Simulation summary

[optB88-vdW] orthorhombic PdNbSi(110) surface [Pnma], 9.7-Å-thick slab: density of states within about 0.2 eV of the Fermi level = 0.663 states/eV per atom
[TM] monoclinic Zr₃PbO₇ [P2₁/m], P-on-O substitution (site 6 of 7), 1/28 substitution: computed widest gap near the Fermi level = 1.763 eV, computed gap between filled and empty levels = 0.742 eV
[HSE] tetragonal In₂Pd₄Ca(100) surface [I4/mcm], 7.9-Å-thick slab (remark: doubtful: it includes the strain energy of another functional's geometry): surface energy = 1.1 J/m²
[r²SCAN] monoclinic PbGeSi₇C [Pm]: volume = 20 Å³ per atom
[OFR2] Heusler AlCo₂Ta: density of states within about 0.4 eV of the Fermi level = 0.266 states/eV per atom, spin polarisation near the Fermi level = 83.02 %, largest spin moment on one atom = 1.054 μB; vs observed: ordered moment = 0.75 μB (for Co)
[HSE12] tetragonal InIr₂W(110) surface [P4/mmm], 16.1-Å-thick slab: computed band gap = 0.0 eV
[PET-OMat-S (machine-learned potential)] rock-salt AgBr [Fm-3m], neutral Br vacancy, 32-atom cell, Br-rich: formation energy = 1.4 eV
[HSE06+D3] orthorhombic MoSSe [Pnnm], 2D slab, 1-layer: mean distance to the nearest neighbour = 2.422 Å, height between the outermost atoms = 3.405 Å, lattice constant a = 3.201 Å, lattice constant b = 5.533 Å
[r²SCAN] AgInS2O8 [C2/m]: electron effective mass = 0.49 electron masses
[GGA-PBEsol] hexagonal Ni₂PdCo [P6̄m2], Fe-on-Pd substitution, 1/9 substitution: density of states within about 0.4 eV of the Fermi level = 1.169 states/eV per atom, spin polarisation near the Fermi level = -65.13 %, largest spin moment on one atom = 2.958 μB
[HSE] tetragonal InAgZr₂ [P4/mmm] (remark: doubtful: it includes the strain energy of another functional's geometry): formation energy = -0.2 eV per atom
[HSE] trigonal BiGaCsH(112̄0) surface [P3m1], 6.8-Å-thick slab: computed band gap = 1.7 eV
[r²SCAN-L] monoclinic PtCa₂As₂ [C2/m]: density of states within about 0.2 eV of the Fermi level = 0.302 states/eV per atom
[GGA-PBEsol] orthorhombic GaZr₂Y [Cmcm] (remark: without LO-TO splitting): highest zone-center phonon = 212 cm⁻¹
[HSE06+D3(BJ)] Hf5SSe9 [Cm], sheet, 1 layer: computed band gap = 1.4 eV
[HSE12] monoclinic Pb₄Mg₃Se₇(110) surface [C2/m], 8.0-Å-thick slab: ionization energy = 5.6 eV
[AM05] Z-phase CrNbN, neutral N vacancy, 24-site supercell, all Δμ = 0 relative to the elemental phases (remark: doubtful: it includes the strain energy of another functional's geometry): formation energy = 3.2 eV
[DD-RSH-CAM] triclinic SnIn₂S₅ [P1]: computed widest gap near the Fermi level = 3.206 eV, computed gap between filled and empty levels = 3.206 eV
[HSE] Pt₅Y₄Ca, (101) slab, ~10 Å thick ({510} of the parent cubic lattice), outermost Pt replaced by Au: density of states within about 0.2 eV of the Fermi level = 0.461 states/eV per atom
[GGA-PBEsol] Na2PbMnCl6 [R3], Br substituting for Cl (site 1 of 2), 1 in 24: substitution energy = 0.3 eV
[GGA-PBEsol] tetragonal GaCu₂LaGe(100) surface [P4/nmm], 8.4-Å-thick slab: work function = 4.0 eV
[GGA-PBEsol] hexagonal In₃RhCa₂ [P6₃/mmc], neutral In interstitial, 36-site supercell, all Δμ = 0 relative to the elemental phases (remark: doubtful: a label or description may not fit the structure that was computed): formation energy = 1.7 eV
[HISS] tetragonal GaMn₄Hf₅(110) surface [P4/mmm], 6.7-Å-thick slab: work function = 4.3 eV
[HSEsol] rhombohedral Zn₂AgSc₄Mg [R3̄m]: computed band gap = 0.0 eV